DFT results

* HoPd2Ge2 [I4/mmm]: GGA-PBE formation energy -0.78 eV/atom
* spinel HgAl2S4: r²SCAN density 4.63 g/cm³, energy above competing phases 19 meV/atom, cohesive energy 3.75 eV/atom; vs experimental value: density = 4.68 g/cm³ (spinel, metastable high-pressure phase, X-ray density)
* TaOsGe [Ima2]: r²SCAN volume 15.5 Å³/atom
* FeWN2 [P63/mmc], wavelength: 633, thickness: 10: r²SCAN least plasma energy over polarisations 0.58 eV, ratio of the second-greatest to the greatest of the three principal plasma energies 1, reflectance at 633 nm 30 %, plasmonic quality −ε1/ε2 at 633 nm 0.00, lightness L* 63, redness a* 1
* Lu3Co2Ir5B2 [Cm]: r²SCAN volume 14.8 Å³/atom
* Sr2YbNbO6 [P21/c]: r²SCAN volume 13.8 Å³/atom; vs experimental value: volume = 13.83 Å³/atom (295 K, diffraction)
* Si4P3H7 [P31m]: r²SCAN formation energy -0.06 eV/atom
* TbBiF6 [Fm-3m]: r²SCAN volume 22.1 Å³/atom
* LiMoO2 [C2/m]: r²SCAN density 6.14 g/cm³, energy above competing phases 21 meV/atom, cohesive energy 5.31 eV/atom, states at Fermi level 0.11 per eV per atom
* MnFe2GeO6 [R3]: r2SCAN+U density 5.46 g/cm³, energy above competing phases 36 meV/atom
* LiLa2RuO6 [P21/c]: GGA-PBEsol volume 12.1 Å³/atom; vs experimental value: volume = 12.20 Å³/atom (diffraction)
* MoO2(OH)2 [Cmc21]: r2SCAN+D4 volume 10.3 Å³/atom
* LaBiNi2O6 [Pc]: a learned potential, which relaxed it where DFT didn't volume, as a learned potential alone relaxes it 11.77 Å³ per atom, formation energy, as a learned potential alone relaxes it -1.782 eV per atom, energy above rivals, as a learned potential alone relaxes it 29 meV per atom
* ε-bismuth oxide: r²SCAN volume 18.2 Å³/atom; vs experimental value: volume = 17.62 Å³/atom (293 K, diffraction)
* akimotoite (MgSiO3) [R-3]: HSE formation energy -2.83 eV/atom; vs experimental value: formation enthalpy = -1490 kJ/mol (ilmenite, 298 K)
* TiSbI3Cl4 [P-3]: r2SCAN+D4 density 3.44 g/cm³, energy above competing phases 15 meV/atom
* RbKV2H6 [P-6m2]: r2SCANh net magnetic moment 0.00 μB/atom
* HfTeSe [P3m1]: r2SCAN+rVV10 volume 28.1 Å³/atom
* NaLiBeF4 [P63]: DD-r2SCANH excess of the least direct gap over the band gap by DD-r2SCANH 0.13 eV
* ScBH [R-3m]: GGA-PBE volume 9.4 Å³/atom
* Fe(SeO4)(OH) [Cc]: r2SCAN+U formation energy -1.13 eV/atom
* Ca3Zn5Ge [Imm2]: GGA-PBEsol rise of pressure for each kelvin at fixed volume and 300 K by PBEsol 3.24 MPa/K
* trirutile nickel antimonate: r²SCAN bulk modulus 203 GPa
* BOF (boron oxyfluoride) [Pca21]: r²SCAN density 2.65 g/cm³, energy above competing phases -16 meV/atom, cohesive energy 6.06 eV/atom
* Sr2ZnF6 [Cmce]: r²SCAN volume 13.3 Å³/atom
* defect chalcopyrite CdGa2Se4 [I-4]: r²SCAN net magnetic moment 0.00 μB/atom
* YRh3Tl2 [C2/m]: r²SCAN density 12.33 g/cm³, cohesive energy 4.48 eV/atom, states at Fermi level 0.38 per eV per atom
* KSnP [P63mc]: r²SCAN electronic permittivity by r2SCAN 7.78
* MgMn2Fe3O8 [Cm]: r2SCAN+U net magnetic moment 1.00 μB/atom
* BaAlF5 (barium pentafluoroaluminate) [P212121]: r²SCAN volume 13.4 Å³/atom; vs experimental value: volume = 13.55 Å³/atom (diffraction)
* ScCuSn [R3m]: GGA-PBE volume 19.8 Å³/atom
* CaOs2P2 [I4/mmm]: r2SCAN+rVV10 calculated band gap 0.00 eV